According to a Pourbaix diagram (r2SCAN, with tabulated energies of ions and oxides), MgPtAu (space group Cmmm, orthorhombic) (pH: 7) has a ΔG_pbx (pH 7, 0 V) of 0.80 eV/atom, a mole fraction of constituent elements other than O and H leached or evolved as gas at 0 V, pH 7 of 33 % and a PBR based on oxygen-containing solid products (pH 7, 0 V) of 0.0.